Calculated properties

Q: What does HSE06 give for NiAs-type TiTe (pressure: 3 GPa)?
A: The atomic volume is 20 Å3/atom.
As measured, TiTe (P63/mmc) at ambient pressure has a volume of 20.34 Å³/atom (diffraction).

Task: estimate the HSE06 result for orthorhombic WCoFe6 in Fmmm, orthorhombic (remark: doubtful: it relaxed to a cell whose proportions differ from the given one's by over 8%).
Answer: atomic volume 13 Å3/atom

Task: estimate the SevenNet-0 (machine-learned potential) result for tetragonal CaAc2O4 in I4/mmm, tetragonal.
Answer: atomic volume 17 Å3/atom

Q: What does vdW-DF3-opt1 give for β-W?
A: The atomic volume is 16 Å3/atom.
Experiment gives it a volume of 16.42 Å³/atom (diffraction).

Task: estimate the PBEsol result for tetragonal WMo4Al3 in I4/mcm, tetragonal.
Answer: atomic volume 15 Å3/atom

Task: estimate the HSE06 result for tetragonal ordered Cd0.5Hg0.5BeSe2 in I-42m, tetragonal.
Answer: atomic volume 22 Å3/atom

Q: What does rVV10 give for monoclinic C2MgN2Se2 in P21/c, monoclinic (pressure: 4.5 GPa)?
A: The atomic volume is 17 Å3/atom.

Q: What does LDA give for hexagonal WC (biaxial ε_∥ = -1.5%, (11-20) plane)?
A: The atomic volume is 10 Å3/atom.
When unstrained WC (P-6m2) is measured, the volume is 10.32 Å³/atom (diffraction).

Task: estimate the PBEsol result for tetragonal ordered PbCd0.5Hg0.5Se2 in I-42m, tetragonal.
Answer: atomic volume 33 Å3/atom

Q: What does r2SCAN+SOC give for orthorhombic Sr2Ga2Bi in Cmmm, orthorhombic (biaxial ε_∥ = +1%, (001) plane)?
A: The atomic volume is 30 Å3/atom.

Task: estimate the r2SCAN result for Hf3GeO in Cmcm (+2.4% uniaxial strain along [100]).
Answer: atomic volume 16 Å3/atom

Q: What does PET-OMat-S (machine-learned potential) give for tetragonal Cu4Si in I4/m, tetragonal (uniaxial [110] strain of +0.5%)?
A: The atomic volume is 12 Å3/atom.